Calculations on Ba2ZrTiO6 (Fm-3m) with PBE yield a volume of 14.1 Å³/atom.
Calculations on Nb₂Ru₃ (R3̄m) with PBE yield a volume of 15.5 Å³/atom.
Calculations on tetragonal InTe (I4/mcm) with PBE yield a volume of 33.5 Å³/atom. In the lab, InTe (Fm-3m) shows a volume of 29.22 Å³/atom (diffraction).
With revPBE+D3(BJ), we obtain for tetragonal SiS₂ ((001) biaxial strain, ε = +1.6%) (remark: doubtful: it relaxed to a cell whose proportions differ from the given one's by over 8%) a volume of 20.2 Å³/atom. As measured, unstrained SiS2 (I-42d) has a volume of 21.34 Å³/atom (diffraction).
With PBEsol, we obtain for YAlO3 (Imma) (-1.5% uniaxial strain along [100]) a volume of 10.0 Å³/atom. When unstrained YAlO3 (P63/mmc) is measured, the volume is 12.34 Å³/atom (diffraction).
Calculations on Ba3Hf3Al2 (P-4m2) with PBEsol yield a volume of 27.8 Å³/atom.
Calculations on BaCuP (P6₃/mmc) with PET-OMat-S (machine-learned potential) yield a volume of 23.7 Å³/atom.
With PET-MAD-S 1.6+D3(BJ) (machine-learned potential), we obtain for Se (P3₁21) (remark: doubtful: it relaxed to a cell whose proportions differ from the given one's by over 8%) a volume of 27.6 Å³/atom. Experiment gives it a volume of 27.26 Å³/atom (diffraction).
With MACE-MPA-0 (machine-learned potential), we obtain for Ni₃Cu₃Al₂ (R3̄m) a volume of 11.9 Å³/atom.
Calculations on anatase HfO₂ with rev-vdW-DF2 yield a volume of 13.8 Å³/atom. As measured, HfO2 (P21/c) has a volume of 11.53 Å³/atom (diffraction).
Calculations on MnFePtNi₅ (Immm) (-1% [001] uniaxial strain) with SevenNet-0 (machine-learned potential) yield a volume of 11.8 Å³/atom.
Calculations on InNbO4 (P-4m2) (at 6 GPa) with MACE-MPA-0 (machine-learned potential) yield a volume of 11.2 Å³/atom. As measured, InNbO4 (P2/c) at ambient pressure has a volume of 11.96 Å³/atom (diffraction).
With PBEsol, we obtain for InAlO₃ (P6₃/mmc) ((0001) biaxial strain, ε = -1%) a volume of 10.8 Å³/atom.
With r2SCAN, we obtain for SnSi₃C₂Ge₂ (Pm) ((010) biaxial strain, ε = -0.8%) a volume of 16.4 Å³/atom.
With LDA, we obtain for NaTaO3 (R-3) a volume of 12.3 Å³/atom. As measured, NaTaO3 (Pnma) has a volume of 11.74 Å³/atom (diffraction).
Calculations on Sn₂GeSiO₈ (Pm) ((001) biaxial strain, ε = +1.5%) with rigid-ion Morse (force field) yield a volume of 10.5 Å³/atom.